Within MACE-MPA-0 (machine-learned potential), CuInSnTe4 (#82) (remark: without LO-TO splitting) is found to have a highest phonon wavenumber at q = 0 (without LO–TO splitting) of 173 1/cm. Within PET-OMAD-S+D3(BJ) (machine-learned potential), MgIn2Se4 (#166) (remark: without LO-TO splitting) is found to have a highest phonon wavenumber at q = 0 (without LO–TO splitting) of 275 1/cm. Within DFT (PBEsol), CsCl-type YIr is found to have an average volume per atom of 19 Å³/atom. Experimentally, it has a volume of 19.65 Å³/atom (diffraction). Within r2SCAN+D3(BJ), CaZrO3 (#167) is found to have a lowest zone-center optical phonon frequency (negative if imaginary) of -137.8 1/cm, an orientationally averaged electronic relative permittivity εr,∞ of 4.229, an orientationally averaged refractive index in the long-wavelength limit of 2.057 and a refractive index difference ne − no of -0.044. Experimentally, CaZrO3 (orthorhombic perovskite, Pnma) has a refractive index of 2.06 (at 589 nm, greatest principal value). Within SevenNet-l3i5 (machine-learned potential), Ba2Ga2O5 (#12) is found to have an average volume per atom of 16 Å³/atom. Mg2Pb2SnS5 (#160) (+2.4% uniaxial strain parallel to [0001]) was studied in DFT (r2SCAN), where its lowest zone-center optical phonon frequency (negative if imaginary) equals 32.49 1/cm. Within DFT (r2SCAN), Sc4Sb3Se (#221) is found to have a ρ(300 K) of 29 μΩ-cm. Within hybrid DFT (HSE06), Cs2HgClBr3 (Immm) (-0.5% biaxial strain in the (100) plane) is found to have a calculated band gap Eg of 2.2 eV.